Computed values

formula	symmetry	case	method	result	experimental value
CrB-type zirconium monosilicide	-	point defect Bi_Si, 1 out of 12	LDA	D(E) averaged from about 0.4 eV below to about 0.4 eV above EF 0.417 states/eV per atom	-
Zn2InAl2	I4/mmm	-	PET-OMat-S (machine-learned potential)	second-order elastic constant C44 14.59 GPa; isotropic Poisson ratio (VRH) 0.369; vL (polycrystal) 3.841 km/s; polycrystalline transverse sound velocity 1.748 km/s; Debye temperature ΘD from the average sound velocity 219.2 K	-
titanium trichloride	-	sheet	AM05	maximum spin magnetic moment on a single atom 0.914 μB	-
imiterite (Ag2HgS2)	P21/c	-	PBEsol	volume 20 Å³/atom	volume = 20.34 Å³/atom (diffraction)
intermetallic Ba3AuAg3	No. 12	-	SevenNet-0 (machine-learned potential)	isotropic shear modulus μ (Hill approximation) 11.99 GPa; Hill-averaged Young's modulus 31.18 GPa; isotropic Poisson ratio (VRH) 0.300; vL (polycrystal) 2.569 km/s; polycrystalline transverse sound velocity 1.373 km/s; Debye temperature ΘD from the average sound velocity 139.9 K	-
MgZr3Ir2NiAl2	Amm2	-	HSE06	theoretical energy band gap 0.0 eV	-
barium calcium rhodium germanide (BaCaRh2Ge2)	No. 99	point defect Va_Rh^0, 24 atoms per supercell, pure elements as reference	MACE-MPA-0 (machine-learned potential)	formation enthalpy 1.9 eV	-
Ge5Si5C2	No. 1	point defect As_Si (site 5 of 5), 1 out of 10	r2SCAN	a-axis length 3.765 angstrom; lattice constant b 6.384 angstrom; unit-cell edge length c 9.772 angstrom; average bond length at the dopant site (3 nearest neighbors) 2.219 angstrom; relative variation of the volume per atom 2.524 %	-